Simulation summary

## Ti2AlC MAX phase (P63/mmc)
r2SCAN-L results
volume: 13.8 Å³/atom

## K2CuNbS4 (Fddd)
r2SCAN+rVV10 results
volume: 25.6 Å³/atom
experimental value: volume = 26.50 Å³/atom (diffraction)

## Nb3Se5Cl7 (P21/m)
DFT-PBEsol results
volume: 25.9 Å³/atom
experimental value: volume = 24.81 Å³/atom (diffraction)

## tetragonal pentamolybdenum trisilicide
LAK results
volume: 14.6 Å³/atom
experimental value: volume = 14.17 Å³/atom (diffraction)

## phenacite-type dilithium molybdate
r2SCAN+D4 results
volume: 13.3 Å³/atom
experimental value: volume = 13.49 Å³/atom (150 K, diffraction)

## hexagonal Pd2Ge (P-62m)
r2SCAN0 results
volume: 14.7 Å³/atom

## Ba3Zr2S7 (P42/mnm)
vdW-DF-cx results
volume: 26.1 Å³/atom
experimental value: volume = 26.32 Å³/atom (153 K, diffraction)

## brunogeierite (iron orthogermanate)
DFT-PBEsol results
volume: 10.4 Å³/atom
experimental value: volume = 10.63 Å³/atom (diffraction)

## NaV2O4 (C2/c)
DFT-PBE results
volume: 11.8 Å³/atom
experimental value: volume = 11.58 Å³/atom (293 K, diffraction)

## AgPd(IO3)3 (P-1)
r2SCAN+rVV10 results
volume: 15.0 Å³/atom
experimental value: volume = 15.61 Å³/atom (173 K, diffraction)

## cubic Laves phase NbCr2
MS2 results
volume: 13.7 Å³/atom
experimental value: volume = 14.13 Å³/atom (diffraction)

## monoclinic barium orthotitanate
DFT-r2SCAN results
volume: 17.8 Å³/atom
experimental value: volume = 17.61 Å³/atom (diffraction)

## MnPd (Pm-3m)
revPBE+D3 results
volume: 14.0 Å³/atom
experimental value: volume = 15.63 Å³/atom (diffraction)

## ScNi (Pm-3m)
DFT-PBE results
volume: 15.9 Å³/atom
experimental value: volume = 15.94 Å³/atom (diffraction)

## Mn3O4 (trimanganese tetroxide) (I41/amd)
MS2 results
volume: 11.1 Å³/atom
experimental value: volume = 11.16 Å³/atom (diffraction)

## SbAs (R3m)
PBE0 results
volume: 26.4 Å³/atom
experimental value: SbAs (R-3m): volume = 25.35 Å³/atom (diffraction)

## Bi2MnTe4 (manganese bismuth telluride) (R-3m)
BEEF-vdW results
volume: 34.1 Å³/atom
experimental value: volume = 31.69 Å³/atom (diffraction)

## tetragonal spinel lithium zinc niobate
DFT (LDA) results
volume: 10.5 Å³/atom
experimental value: volume = 11.09 Å³/atom (diffraction)

## LiCu3TiS4 (P-43m)
DFT-PBEsol results
volume: 17.7 Å³/atom

## BaCoF4 (Cmc21)
BLYP results
volume: 16.1 Å³/atom
experimental value: volume = 15.02 Å³/atom (diffraction)

## SbF3 (antimony(III) fluoride) (Ama2)
optB86b-vdW results
volume: 16.0 Å³/atom
experimental value: volume = 16.76 Å³/atom (diffraction)

## TlAsSe2 (P21/c)
revPBE results
remark: it relaxed far from the starting structure
volume: 42.6 Å³/atom
experimental value: volume = 27.29 Å³/atom (293 K, diffraction)

## Ag3CuS2 (I41/amd)
DFT-HSE06 results
volume: 19.3 Å³/atom
experimental value: volume = 18.41 Å³/atom (diffraction)

## K2Mo2O7 (P-1)
DFT-HSE06 results
volume: 16.5 Å³/atom
experimental value: volume = 15.79 Å³/atom (diffraction)